{"formula": "Ti₂CsCP", "sg": "P4mm, No. 99", "xc": "PBE", "volume [Å³ per atom]": 25.1}
{"formula": "YSc4In2N7", "sg": "Cm", "xc": "PBEsol", "volume [Å³ per atom]": 12.0}
{"formula": "hexagonal dipalladium silicide", "expt.": "volume 13.94 Å³/atom (diffraction)", "xc": "PET-OMAD-S (machine-learned potential)", "volume [Å³ per atom]": 13.9}
{"formula": "Al₄CuPt", "sg": "I422, No. 97", "xc": "PBE", "volume [Å³ per atom]": 15.7}
{"formula": "AgCo", "sg": "P6̄m2, No. 187", "xc": "EAM (force field)", "volume [Å³ per atom]": 14.3}
{"formula": "NbBiCl", "sg": "P3m1", "xc": "LDA", "volume [Å³ per atom]": 22.3}
{"formula": "GaIn₃Sb₂P₂", "sg": "Cmm2, No. 35", "xc": "PET-MAD-S 1.6 (machine-learned potential)", "volume [Å³ per atom]": 28.6}
{"formula": "TiCrC2", "sg": "R-3m", "xc": "PBE", "volume [Å³ per atom]": 9.2}